We ran PBEsol on a neutral O interstitial in Na6SbBi in P-6m2 (24-atom cell) and found that its maximum host-atom displacement is 1.190 angstrom.

We ran PBE on the trigonal O2Sn(0001) surface in P3221 (t_film = 8.3 Å) and found that its electron affinity (EA) is 5.5 eV. In the lab, O2Sn (P42/mnm) shows an electron affinity of 4.45 eV.

When the tetragonal BCLa(100) surface in I4mm (t_film = 9.9 Å) is calculated with r2SCAN, the specific surface energy is 0.9 J m⁻².

When monoclinic AlAs2Ga3PSb in Pm is calculated with PBEsol, the compression modulus is 68 GPa.

We ran r2SCAN on the ThCr2Si2-type As2BaRh2(101) surface in I4/mmm (t_film = 7.7 Å) and found that its specific surface energy is 0.8 J m⁻².

We ran RPBE on monoclinic AlO3Sc in C2/m (remark: doubtful: it includes the strain energy of another functional's geometry) and found that its E_f is -3.1 eV per atom.

We ran LAK on orthorhombic Pd3PtRu2Si3 in Amm2 (remark: doubtful: it includes the strain energy of another functional's geometry) and found that its E_f is -0.5 eV per atom.

When the cubic AlSb(110) surface in F-43m (t_film = 4.4 Å) is calculated with PBE, the electron affinity (EA) is 3.7 eV. As measured, it has an electron affinity of 3.65 eV (single crystal, (110) face, photoelectric threshold minus gap).

We ran HSE06@PBE on a sheet of Ga2TeSe in P63mc (1 layer) and found that its calculated E_gap is 1.9 eV. In the lab, GaTe0.5Se0.5 (alloy, monoclinic, C2/m) shows a band gap of 1.8 eV (nanostructure, photoluminescence).

When rhombohedral GeSb2Se4 in R3m is calculated with HSE06 (remark: doubtful: the step to a band edge, which was taken from another method's bands, may not hold here), the calculated E_gap is 0.3 eV.

When ZrSn2S6 in C2/m is calculated with r2SCAN+D3(BJ), the average spacing between adjacent layers is 5.923 angstrom.

We ran PBEsol on the point defect Al_{Ge} (next to 3 S and 3 Se) in trigonal Ge3SSeTe in P3m1 (on 1 of 12 sublattice sites) and found that its lattice constant a is 3.957 angstrom, its lattice constant c is 9.749 angstrom, its mean dopant–neighbour distance over the 6 closest atoms is 2.598 angstrom and its relative change in mean atomic volume is -1.401 %.